DFT results

Calculations on monoclinic rubidium molybdate with r2SCAN yield a V/N of 20 Å³/atom. Experiment gives it a volume of 20.24 Å³/atom (diffraction).
With r2SCAN, we obtain for cobalt(II) sulfide (P4$_{2}$/mnm) a ΔH$_{f}$ of -0.4 eV atom⁻¹. Experimentally, CoS (P63/mmc) has a formation enthalpy of -85 kJ/mol (298 K).
With HSEsol, we obtain for Cs3P7 (R3) a magnetic moment per atom of 0.0 μB/atom.
Calculations on URuPN (P4/nmm) with r2SCAN yield a magnetic moment per atom of 0.4 μB/atom.
Calculations on V$_{2}$K$_{2}$HCl$_{5}$ (Amm2) with r2SCAN+U+rVV10 yield a V/N of 23 Å³/atom.
With PBE, we obtain for Rh$_{2}$Y$_{3}$As$_{2}$ (R-3m) a magnetic moment per atom of 0.1 μB/atom.
With r2SCAN, we obtain for CoNi3Al3Si (R3) a ΔH$_{f}$ of -0.6 eV atom⁻¹.
Calculations on Cu$_{4}$SiAs$_{3}$P$_{5}$ (P-1) with HSE06 yield a ΔH$_{f}$ of -0.1 eV atom⁻¹.
Calculations on Fe3Al2Cr3O12 (R3) with r2SCAN yield a ΔE vs. competing phases of 38 meV per atom and an atomization energy per atom of 5.62 eV atom⁻¹.
With spin-polarised G0W0@HSE06, we obtain for delafossite AgCrO2 (R-3m) an energy of the lowest unoccupied d state relative to the CBM (G0W0 on HSE06) of 0.25 eV.
With PBE, we obtain for Al$_{3}$Pt$_{3}$Hf$_{2}$ (P6$_{3}$/mmc) a ρ of 12.74 g/cc, a ΔE vs. competing phases of 245 meV per atom, an atomization energy per atom of 5.75 eV atom⁻¹ and a density of states at the Fermi energy of 0.44 per eV per atom.
Calculations on U2V (P6/mmm) with r2SCAN yield a rigidity modulus of 144.6 GPa and an E of 341 GPa.
With r2SCAN, we obtain for CaB$_{2}$C$_{2}$ (I4/mcm) a ρ of 2.68 g/cc, a ΔE vs. competing phases of 11 meV per atom, an atomization energy per atom of 6.36 eV atom⁻¹ and a density of states at the Fermi energy of 0.024 per eV per atom.
With HSE06, we obtain for lithium tetraiodoaluminate (P-42c) a calculated band gap E$_{g}$ of 4.5 eV.
Calculations on Si$_{2}$P$_{2}$Se (Cmc2$_{1}$) with HSE06 yield a calculated minimum direct energy gap of 2.36 eV.
Calculations on AgRbS (P6$_{3}$/mmc) with r2SCAN+rVV10 yield a magnetic moment per atom of 0.0 μB/atom.
Calculations on ordered Rb$_{0.5}$K$_{0.5}$Fe$_{2}$O$_{4}$ (P312) with r2SCAN+U yield a ΔH$_{f}$ of -1.5 eV atom⁻¹.
With r2SCAN, we obtain for B2 AlSc (Pm-3m) a ΔH$_{f}$ of -0.5 eV atom⁻¹.
Calculations on Eu$_{2}$SiN$_{3}$ (Cmce) with r2SCAN+rVV10 yield a ρ of 7.51 g/cc, a ΔE vs. competing phases of -148 meV per atom, an atomization energy per atom of 5.51 eV atom⁻¹ and a density of states at the Fermi energy of 0.92 per eV per atom.
With r2SCAN, we obtain for V$_{2}$FeO$_{6}$ (P4$_{2}$/mnm) a magnetic moment per atom of 0.4 μB/atom.
With r2SCAN, we obtain for CuTl$_{2}$O$_{4}$ (Cmce) a magnetic moment per atom of 0.0 μB/atom.
With the Wannier-Mott model (on r2SCAN's masses and permittivity), we obtain for indium(I) bromide (Cmcm) a calculated binding energy of the exciton associated with the optical gap of 0.03 eV.
Calculations on rhombohedral ZIS (R3m) with r2SCANh yield a magnetic moment per atom of 0.0 μB/atom.
With r2SCAN, we obtain for Li$_{8}$N$_{2}$Te (I4$_{1}$md) a ΔH$_{f}$ of -0.7 eV atom⁻¹.
With r2SCAN, we obtain for Al$_{6}$Ni$_{3}$Co$_{2}$ (P4/mmm) a V/N of 13 Å³/atom.
With r2SCAN, we obtain for TlPdNa (Pmmm) (spin-unpolarized) a ΔH$_{f}$ of -0.2 eV atom⁻¹.
Calculations on CsCd2Se3 (P1) with r2SCAN+rVV10 yield a magnetic moment per atom of 0.0 μB/atom.
With r2SCAN, we obtain for VPdTe (I-4m2) a V/N of 21 Å³/atom.
Calculations on Zr$_{3}$Hf$_{2}$Sb$_{4}$ (P6$_{3}$/mcm) with r2SCAN yield a ΔH$_{f}$ of -0.7 eV atom⁻¹.
With r2SCAN, we obtain for Nb$_{2}$NaO$_{4}$ (Pmm2) a ρ of 5.08 g/cc, a ΔE vs. competing phases of 92 meV per atom, an atomization energy per atom of 6.16 eV atom⁻¹ and a density of states at the Fermi energy of 0.28 per eV per atom.
With r2SCAN, we obtain for LaHfO2N (Ima2) a ΔH$_{f}$ of -3.1 eV atom⁻¹.
With PBE, we obtain for TaTi$_{3}$C$_{4}$ (I4/mmm) a ΔH$_{f}$ of -0.8 eV atom⁻¹.